Simulation summary

Formula  Space group  System  Method  Remark  Result  experiment
orthorhombic Sr<sub>2</sub>Ru<sub>4</sub>Si<sub>3</sub>Ge  Amm2  at 7.5 GPa  MACE-MPA-0 (machine-learned potential)  -  volume 17.6 A^3/atom  -
orthorhombic ZrIn<sub>3</sub>  Fmmm  -  r2SCAN+SOC  -  volume 22.4 A^3/atom  -
rhombohedral Na<sub>2</sub>ZnO<sub>2</sub>  R-3m  on the lattice of Na2NiO2  SevenNet-0 (machine-learned potential)  without LO-TO splitting  highest phonon wavenumber at q = 0 (without LO–TO splitting) 445 cm^-1  -
tetragonal Ti<sub>2</sub>Mo<sub>2</sub>N<sub>3</sub>  I4/mmm  -  PET-OMat-S (machine-learned potential)  -  incompressibility 271 GPa  -
orthorhombic Sr<sub>2</sub>AuNi<sub>2</sub>  Immm  -  PET-OMat-S (machine-learned potential)  -  frequency of the lowest Γ-point optical mode (negative values denote imaginary frequencies) 79.45 cm^-1  -
tetragonal Lu<sub>2</sub>Hf<sub>2</sub>O<sub>5</sub>Se<sub>2</sub>  I4/mmm  -  MACE-MPA-0 (machine-learned potential)  -  frequency of the lowest Γ-point optical mode (negative values denote imaginary frequencies) 44.14 cm^-1  -
trigonal SnPtS<sub>3</sub>Te  P3m1  -  r2SCAN+rVV10  -  volume 22.9 A^3/atom  -
NiCuIn4  P4/mmm  at 6 GPa  DFT (PBEsol)  -  theoretical VBM–CBM gap 0.00 eV  -
SrI2  R-3m  -  rev-vdW-DF2  -  theoretical VBM–CBM gap 3.53 eV  -
monoclinic ScBiO<sub>3</sub>  Cc  -1.5% biaxial strain in the (001) plane  r2SCAN meta-GGA  -  volume 13.5 A^3/atom  unstrained ScBiO3 (C2): volume = 13.73 Å³/atom (diffraction)
rhombohedral InGa<sub>5</sub>BP<sub>7</sub>  R3m  -  DFT (PBEsol)  -  C44 45.66 GPa; isotropic Poisson ratio (VRH) 0.260; estimated Vickers hardness (empirical correlation) 7.444 GPa; longitudinal acoustic velocity (polycrystalline average) 6.027 km/s; speed of sound (shear waves, polycrystal) 3.433 km/s; Debye temperature from elastic constants 421.4 K  -
trigonal Hg<sub>3</sub>S<sub>2</sub>Se  P31m  -  r2SCAN meta-GGA  -  formation energy from the elements -0.23 eV per atom  -
tetragonal Ga<sub>2</sub>Se<sub>3</sub>  I4<sub>1</sub>md  -1.2% biaxial strain in the (001) plane  r2SCAN+D3(BJ)-ATM  -  ⟨ε<sub>∞</sub>⟩ 5.536; directionally averaged long-wavelength refractive index 2.353; birefringence (n<sub>e</sub> − n<sub>o</sub>) -0.058  unstrained Ga2Se3 (F-43m): refractive index = 2.7 (Wemple-DiDomenico fit to the index from reflectance below the gap); unstrained Ga2Se3 (phase not stated): electronic permittivity = 8.9
tetragonal Ti<sub>2</sub>VSi<sub>2</sub>  P4/mbm  -  r2SCAN meta-GGA  without LO-TO splitting  highest phonon wavenumber at q = 0 (without LO–TO splitting) 492 cm^-1  -
monoclinic Cr<sub>2</sub>GaC  C2/m  -  HSE06 hybrid DFT  doubtful  formation energy from the elements 0.07 eV per atom  -
B1 BaTe  -  -  HSE06 hybrid DFT  -  theoretical VBM–CBM gap 2.35 eV  -
tetragonal LaTaO<sub>4</sub>  I4<sub>1</sub>/a  +2.4% biaxial strain in the (001) plane  HSE06 hybrid DFT  -  volume 14.5 A^3/atom  unstrained LaTaO4 (Cmc21): volume = 13.72 Å³/atom (diffraction)
monoclinic Lu<sub>6</sub>P<sub>3</sub>TeSe<sub>2</sub>  C2/m  -  r2SCAN meta-GGA  -  volume 22.4 A^3/atom  -
orthorhombic MoP<sub>2</sub>  Cmc2<sub>1</sub>  +4.5% shear strain between [001] and [010]  HSE06 hybrid DFT  -  D(E) averaged from about 0.2 eV below to about 0.2 eV above E<sub>F</sub> 0.116 states/eV per atom; strain-induced change in total energy 15.86 meV per atom; τ<sub>shear</sub> 7.816 GPa  -
cubic perovskite KTaO<sub>3</sub>  -  started as Pm-3m  HSE06 hybrid DFT  -  theoretical VBM–CBM gap 3.09 eV  band gap = 3.62 eV (perovskite, cubic, 286 K, second of two analyses, Faraday effect)
rhombohedral ordered Sc<sub>0.5</sub>In<sub>0.5</sub>N  R-3m  +0.75% biaxial strain in the (0001) plane  PET-OMAD-S (machine-learned potential)  -  strain-induced change in total energy 1.701 meV per atom; mean in-plane normal stress in the tension-positive convention 3.018 GPa  -
TaNi6Sn  P4/mmm  +1% biaxial strain in the (110) plane  r2SCAN meta-GGA  -  volume 12.4 A^3/atom  -
rhombohedral TaWMoAs<sub>3</sub>  R3  -  HISS+SOC  -  D(E) averaged from about 0.2 eV below to about 0.2 eV above E<sub>F</sub> 0.436 states/eV per atom  -
tetragonal MgIn<sub>2</sub>Se<sub>4</sub>  I-42m  +1.6% biaxial strain in the (110) plane, other dimensions held  WC  without LO-TO splitting  highest phonon wavenumber at q = 0 (without LO–TO splitting) 276 cm^-1  -